Computed values

Within r2SCAN+rVV10, AgBiF4 (I41md) is found to have a theoretical widest gap near the Fermi level of 3.368 eV and a theoretical gap between filled and empty levels of 3.368 eV. Within LDA+U, Y6UO12 (R-3) is found to have a theoretical widest gap near the Fermi level of 3.002 eV and a theoretical gap between filled and empty levels of 3.002 eV. Te substituting for Sb (next to 3 Ba and 6 K) in KBaSb (P31m) (1 in 18) was studied in optB86b-vdW, where its theoretical widest gap near the Fermi level equals 0.613 eV and its theoretical gap between filled and empty levels equals 0.000 eV. Within DFT-HSE06, substitutional Ag on the Mg site (site 2 of 2) in Mg2Zn5S7 (R3m) (substitution level 1/6) is found to have a theoretical widest gap near the Fermi level of 3.311 eV and a theoretical gap between filled and empty levels of 0.000 eV. Within DFT-HSE06, I substituting for Cl (site 2 of 3) in Hg3HfS2Cl6 (P21/c) (1 in 24) is found to have a theoretical widest gap near the Fermi level of 3.503 eV and a theoretical gap between filled and empty levels of 3.503 eV. Within HSE12, substitutional Ta on the Mo site (site 3 of 3) in WMo3Se4Te4 (Pmm2) (substitution level 1/6) is found to have a theoretical widest gap near the Fermi level of 0.531 eV, a net spin moment of the cell of 1 μB and a largest spin moment on one atom of 0.413 μB. Zn3Ta2O8 (C2/c) was studied in DD-PBE0, where its theoretical widest gap near the Fermi level equals 6.090 eV and its theoretical gap between filled and empty levels equals 6.090 eV. When it is measured, the band gap is 4.5 eV (powder, UV-Vis diffuse reflectance). Within DD-PBE0, the neutral Cl self-interstitial in RbKTl2Cl4 (P2/m) (32-atom supercell) is found to have a theoretical widest gap near the Fermi level of 2.976 eV, a theoretical gap between filled and empty levels of 2.849 eV, a net spin moment of the cell of 1 μB and a largest spin moment on one atom of 0.527 μB. Within DFT-HSE06, a neutral N vacancy in K2NaAg3C6N6 (P-31m) (36-atom cell) is found to have a theoretical widest gap near the Fermi level of 2.451 eV, a theoretical gap between filled and empty levels of 2.451 eV and a net spin moment of the cell of 3 μB. Substitutional Nb on the Pb site in galena (lead sulphide) (Fm-3m) (substitution level 1/16) was studied in DFT-HSE06, where its theoretical widest gap near the Fermi level equals 0.479 eV, its theoretical gap between filled and empty levels equals 0.074 eV, its net spin moment of the cell equals 2.999 μB and its largest spin moment on one atom equals 2.068 μB. In experiments on undoped PbS (galena, Fm-3m), the band gap is 0.4 eV. Within EV93, neutral O at an interstitial site in cadmium(II) sulfide (R3m) (40-atom supercell) is found to have a theoretical widest gap near the Fermi level of 1.138 eV and a theoretical gap between filled and empty levels of 1.138 eV. In the lab, undoped CdS (phase not stated) shows a band gap of 2.4 eV (direct, bulk). Within DD-r2SCANH, a neutral Tl vacancy in Li2TlI3 (P-4m2) (48-atom cell) (remark: doubtful: the k-mesh, or the interpolation on it, may be too coarse) is found to have a theoretical widest gap near the Fermi level of 3.949 eV. The neutral O self-interstitial in Ba3OS2 (P-3m1) (24-atom supercell) was studied in DFT-HSE06, where its theoretical widest gap near the Fermi level equals 3.002 eV and its theoretical gap between filled and empty levels equals 3.002 eV. Within mBEEF, Y6Mn2Al2PS13 (P1) (remark: not the ground state) is found to have a theoretical widest gap near the Fermi level of 0.449 eV and a theoretical gap between filled and empty levels of 0.449 eV. A neutral Bi vacancy in Ba2BiTaO6 (R-3) (40-atom cell) was studied in DFT-HSE06, where its theoretical widest gap near the Fermi level equals 3.058 eV and its theoretical gap between filled and empty levels equals 0.000 eV. When Ba2BiTaO6 (R-3) is measured, the band gap is 3.2 eV (film, 40 nm, optical absorption). Within DFT-HSE06, substitutional Cd on the Ga site (site 1 of 4) in Ga4AlP3As2 (R3m) (substitution level 1/16) is found to have a theoretical widest gap near the Fermi level of 1.532 eV and a theoretical gap between filled and empty levels of 0.000 eV.